Simulation summary

- Ni5PtZn2 (P-4m2): DFT-r2SCAN highest magnetic moment on any atom 0.80 Bohr magnetons, volume magnetization μ_0M 0.39 T, absolute spin polarisation at the Fermi level 61 %
- Zr2BrCl3 (Pnma, orthorhombic): HSEsol theoretical direct band gap 1.14 eV, ρ_calc 4.19 g/cm^3, energy relative to the most stable decomposition products 31 meV/atom
- CdCl2-type CoCl2 (R-3m): G₀W₀@HSE06 smallest same-spin direct gap from G0W0 on top of HSE06 5.42 eV, CBM exchange splitting (G0W0, HSE06 starting point) 0.00 eV, HSE06+G0W0 band gap 5.33 eV, VBM spin splitting (G0W0, HSE06 starting point) 0.00 eV [measured: optical gap = 3.35 eV (single crystal, charge-transfer absorption edge)]
- Ti5Se8 (P-3m1, trigonal): DFT-PBEsol volume per atom 20 Å³/atom